First-principles data

When In2Ga2As3Sb [P3m1] (biaxially strained by +0.5% in the (0001) plane) is calculated with r2SCAN (remark: without LO-TO splitting), the top optical phonon is 250 cm⁻¹.

We ran r2SCAN on Ag2HgSnSTe3 [Cm] (remark: without LO-TO splitting) and found that its top optical phonon is 301 cm⁻¹.

We ran r2SCAN on CdMg2O3 [P3m1] (remark: without LO-TO splitting) and found that its top optical phonon is 626 cm⁻¹.

We ran HSE12+SOC on Ca3MgN [Pm-3m] (remark: without LO-TO splitting) and found that its top optical phonon is 274 cm⁻¹.

We ran SevenNet-l3i5 (machine-learned potential) on Al2Ga3P4Sb [R3m] (remark: without LO-TO splitting) and found that its top optical phonon is 395 cm⁻¹.

We ran r2SCAN on Cd2Be2S3Se [Amm2] (under an applied pressure of 2.5 GPa) (remark: without LO-TO splitting) and found that its top optical phonon is 547 cm⁻¹.

When TaTi3C4 [Cmmm] is calculated with PBEsol (remark: without LO-TO splitting), the top optical phonon is 769 cm⁻¹.

We ran r2SCAN on IrPt2Al2 [P-3m1] (under an applied pressure of 20 GPa) (remark: without LO-TO splitting) and found that its top optical phonon is 413 cm⁻¹.

When InScGaAl2N5 [Cm] is calculated with PBEsol (remark: without LO-TO splitting), the top optical phonon is 727 cm⁻¹.

When SnCd4Se2Te3 [R3m] is calculated with r2SCAN (remark: without LO-TO splitting), the top optical phonon is 154 cm⁻¹.

When GaSF [R3m] (at 8 GPa) is calculated with BLYP+D3(BJ) (remark: without LO-TO splitting), the top optical phonon is 600 cm⁻¹.

We ran LDA on Sb2Se2Te [R-3m] (-1% uniaxial strain along [11-20]) (remark: without LO-TO splitting) and found that its top optical phonon is 193 cm⁻¹.

When VMo2 [I4/mmm] is calculated with HSE06 (remark: without LO-TO splitting), the top optical phonon is 323 cm⁻¹.

We ran rVV10 on BN [Fmm2] (sheared by +4.5% between the [001] and [100] axes) (remark: without LO-TO splitting) and found that its top optical phonon is 1354 cm⁻¹. When unstrained BN (hexagonal, AA' stacking, P63/mmc) is measured, the highest zone-centre phonon is 1366 cm⁻¹ (Raman spectroscopy).

When Mg2AlNbO6 [R3] is calculated with r2SCAN (remark: without LO-TO splitting), the top optical phonon is 802 cm⁻¹.

When CsMg4PAs2 [P4/mmm] (under an applied pressure of 1.5 GPa) is calculated with HSE06 (remark: without LO-TO splitting), the top optical phonon is 332 cm⁻¹.